Computed values

When the Mn-Co-Pt-Ni compound MnCoPtNi (Imma) (-1% biaxial strain in the (001) plane) is calculated with WC, the magnetic moment per atom is 1.18 μB per atom.
When the tantalum hafnium tungsten nitride TaHfW2N4 (Pmm2) (Pmm2 order with 67% unlike pairs) is calculated with DFT-PBEsol, the V/N is 10.5 Å³ per atom.
We ran DFT (LDA) on the lead carbide Pb6C5 (C2/m) and found that its DOS near EF (about ±0.4 eV) is 0.442 states/eV per atom.
We ran DFT-PBEsol on the sodium lanthanum hafnium oxide NaLaHf2O6 (Amm2) and found that its V/N is 13.5 Å³ per atom.
When the aluminum indium gallium sulfide AlIn2GaS6 (R3) is calculated with DFT-PBEsol, the reciprocal of the direction-averaged inverse hole effective mass is 0.632 m_e.
We ran DFT-PBEsol on ordered CdTe0.5S0.5 (Cm) and found that its heat of formation is -0.48 eV atom⁻¹.
When GaAl3O6 (R-3) is calculated with r²SCAN+rVV10 (remark: doubtful: it includes the strain energy of another functional's geometry), the heat of formation is -3.02 eV atom⁻¹.
We ran SCAN on MoPbS4 (Cmmm) and found that its DOS near EF (about ±0.2 eV) is 0.426 states/eV per atom.
We ran DFT-PBEsol on the indium gallium aluminum phosphide InGaAlP3 (P3m1) (on the lattice of InGaAlAs3) and found that its average nearest-neighbor distance ⟨dNN⟩ is 2.475 Å and its average P-site bond length (4 nearest neighbors) is 2.518 Å.
We ran HSE06@PBE on Cs3ZnBr5 (I4/mcm) (-1.5% biaxial strain in the (001) plane) and found that its computed minimum vertical band gap is 4.942 eV.
When SnGeSe4 (Cmmm) is calculated with DFT-PBE, the DOS near EF (about ±0.2 eV) is 0.447 states/eV per atom.
We ran PET-OMAD-S (machine-learned potential) on In2GaSbAs2 (P3m1) and found that its V/N is 28.5 Å³ per atom.
We ran PBE+D3(BJ) on ordered GaTe0.5Se0.5 (P-6m2) (at 2 GPa) and found that its V/N is 25.8 Å³ per atom.
When the copper zinc zirconium sulfide Cu2ZnZrS4 (I-42m) (-2.25% uniaxial strain along [001]) is calculated with DFT-PBEsol, the V/N is 19.3 Å³ per atom.
When the Fe-Co compound FeCo (Pm-3m) (on the lattice of BeCo) is calculated with DFT (r2SCAN), the DOS near EF (about ±0.2 eV) is 0.446 states/eV per atom, the mean carrier speed at the Fermi energy is 4.975 10⁵ m/s, the spin polarization near the Fermi level is -56.90 % and the largest local spin magnetic moment μ_spin is 2.832 μB. When unstrained Fe0.5Co0.5 (alloy) is measured, the ordered moment is 2.9 μB (for Fe, neutron diffraction).
When B3 beryllium monosulfide is calculated with DFT-PBEsol, the ⟨ε∞⟩ is 5.394, the n_avg (long-wavelength limit, mean over directions) is 2.322 and the birefringence n∥ − n⊥ relative to the optic axis is 0.000.
When the Mn-Co-Ni compound MnCoNi (P3m1) (+3% biaxial strain in the (0001) plane) is calculated with DFT (LDA), the computed electronic band gap is 0.00 eV.
When antimony tritelluride (Sb2Te3) (R-3m) (+2% biaxial strain in the (0001) plane) is calculated with r²SCAN+D3(BJ), the V/N is 33.2 Å³ per atom. As measured, unstrained Sb2Te3 (R-3m) has a volume of 31.24 Å³/atom (diffraction).
When the tantalum tungsten molybdenum phosphide TaWMoP3 (P3m1) is calculated with rSCAN, the computed electronic band gap is 0.00 eV.
When the manganese nickel silver antimonide Mn2NiAgSb2 (R3m) is calculated with PET-OMat-S (machine-learned potential), the lowest optical-branch frequency at the BZ center (negative for an imaginary mode) is 59.28 cm-1.
When GeSiCSn (P3m1) is calculated with DFT-PBE, the heat of formation is 0.45 eV atom⁻¹.
When wadsleyite (dimagnesium silicate) (+0.5% uniaxial strain along [001]) is calculated with DFT-PBEsol, the E_strained − E_unstrained is 0.125 meV/atom and the applied uniaxial stress (σ > 0 for tension) is 1.053 GPa.
We ran hybrid DFT (HSE06) on lead zirconium oxide (PbZrO3) (P4mm) and found that its computed minimum vertical band gap is 3.745 eV.
When ordered Ga0.8Al0.2N (I-4m2) is calculated with DFT-PBEsol, the conduction-band effective mass is 0.18 m_e.